Formula; Symmetry; System; Theory; Result; measured
CaBi2Pb; P4/mmm; +1% uniaxial strain along [100], other dimensions held; TPSS; theoretical VBM–CBM gap 0.00 eV; -
ordered Sc0.6In0.4N; R-3m; -; GGA-PBEsol; theoretical Eg^dir 1.780 eV; -
dilithium oxide; Pn-3m; -; RPBE; volume per atom 13.0 Å^3/atom; Li2O (Fm-3m): volume = 8.18 Å³/atom (diffraction)
PbNbSr2O6; P4/mmm; -; MACE-MPA-0 (machine-learned potential); volume per atom 15.4 Å^3/atom; -